Q: What does GFN1-xTB (tight binding) give for B4P2AsSb (Pmm2, No. 25) (ε_[001] = -1%, uniaxial)?
A: The mean atomic volume is 13.2 A^3/atom.

Task: estimate the optB88-vdW result for CdHgBe2Se4 (P3m1, No. 156).
Answer: hole eff. mass (directional harmonic avg.) 0.246 m_e

Task: estimate the Tersoff (force field) result for 4H-SiC (remark: without LO-TO splitting).
Answer: highest-frequency Γ mode without LO–TO splitting 990 cm^-1
In the lab, SiC (3-layer polytype, F-43m) shows a highest zone-centre phonon of 795 cm⁻¹ (Raman).

Q: What does GGA-PBE give for BaSrTi2O6 (Amm2, No. 38) (ε_[001] = -0.75%, uniaxial)?
A: The total energy per atom referenced to zero strain is 0.168 meV atom⁻¹ and the uniaxial stress (+ tensile, − compressive) is -0.397 GPa.